First-principles data

Calculations on CaPtGe (space group Pnma, orthorhombic) with r2SCAN yield a volume of 20 Å³/atom. As measured, it has a volume of 19.59 Å³/atom (diffraction).

Calculations on a (100)-oriented Fe2MnGe surface (space group Fm-3m, cubic) with r2SCAN yield a surface energy of 2.0 J/m2.

With r2SCAN, we obtain for Sr2MnO4 (space group I4/mmm) a magnetic moment of 0.0 μB/atom.

Calculations on Rb2BaO2 (space group Pbcn, orthorhombic) (temperature: 300) with r2SCAN yield a lattice thermal conductivity along c at 300 K by the Boltzmann equation in r2SCAN of 0.98 W/(m K).

With Boltzmann equation in r²SCAN, with O's mass set to 115, we obtain for indium monoxide (space group I4/mmm, tetragonal) (temperature: 300, mass of: O, mass: 115.0) a share of the lattice thermal conductivity that is tunnelling between modes at 300 K by the Boltzmann equation in r2SCAN, with one element's mass changed of 1.20 %, a share of the heat-carrying phonons' scattering that is by four-phonon collisions at 300 K by the Boltzmann equation in r2SCAN, with one element's mass changed of 7.8 %, a free path beyond which half of the heat is carried at 300 K by the Boltzmann equation in r2SCAN, with one element's mass changed of 100.1 nm, a lattice thermal conductivity along a at 300 K by the Boltzmann equation in r2SCAN, with one element's mass changed of 18.96 W/(m K), a lattice thermal conductivity along b at 300 K by the Boltzmann equation in r2SCAN, with one element's mass changed of 18.96 W/(m K) and a lattice thermal conductivity along c at 300 K by the Boltzmann equation in r2SCAN, with one element's mass changed of 12.85 W/(m K).

With r2SCAN, we obtain for Ta3S2 (space group Aem2) a bulk modulus of 129 GPa.

Calculations on CsPO2N2H4 (space group P4_32_12, tetragonal) with r2SCAN yield a shear modulus of 12 GPa and a Young's modulus of 31 GPa.

With PBEsol, we obtain for HfZrN2 (space group R-3m, rhombohedral) a shear modulus of 164 GPa and a Young's modulus of 411 GPa.